Simulation summary

compound, symmetry, case, functional, remark, result, experiment
Mn2Fe2PbO8, P2_1/c, -, PBE+U, -, lattice parameter a 5.716 Å; unit cell dimension b 6.759 Å; c lattice constant 8.946 Å; β (conventional cell) 110.9 degrees, -
Y2SnSiO7, Cm, on the lattice of Y2GeSiO7, PBEsol, -, electron band mass 0.50 m0, -
ZnGeN2 (zinc germanium nitride), P-6m2, -, LDA, doubtful: it relaxed to a cell whose proportions differ from the given one's by over 8%; without LO-TO splitting, top zone-centre optical mode 637 1/cm, "ZnGeN2 (Pna21): highest zone-centre phonon 785.9 cm⁻¹ (single crystal, polarized micro-Raman)"
CaFe2P2, I4/mmm, -, PBEsol, -, mean atomic volume 14 Å³/atom, volume 14.84 Å³/atom (diffraction)
MnNi3F8, P2/m, -0.8% biaxial strain in the (001) plane, PBEsol, -, mean atomic volume 11 Å³/atom, -
Sn2C3Si3, P3m1, -, PBEsol, -, "mass density 4.845 g/cm³; nearest-neighbor distance averaged over all atoms 1.995 Å; lattice parameter a 3.206 Å; c lattice constant 13.77 Å; ⟨dNN⟩ (C site, 4-fold coordination) 2.014 Å", -
SiO2 (silicon dioxide), Ima2, "+1.5% biaxial strain in the (001) plane, other dimensions held", PBE0@PBE, -, calculated energy gap 8.1 eV, "unstrained SiO2 (amorphous, fused silica): band gap 8.9 eV"
Ge2SiC, R3m, at 3 GPa, CHGNet 0.3.0 (machine-learned potential), -, mean atomic volume 15 Å³/atom, -
Ba2MnCdO4, P4/mmm, +2.4% biaxial strain in the (001) plane, PBEsol, -, mean atomic volume 17 Å³/atom, -
ordered GaTe0.5Se0.5, R3m, -, r2SCAN+D3(BJ), doubtful: it includes the strain energy of another functional's geometry, heat of formation -0.5 eV per atom, -
VW3, Cmmm, +1.6% biaxial strain in the (010) plane, r2SCAN+SOC, -, mean atomic volume 16 Å³/atom, -
Ca2NI, R-3m, -1% uniaxial strain along [11-20], PBEsol, -, mean atomic volume 22 Å³/atom, -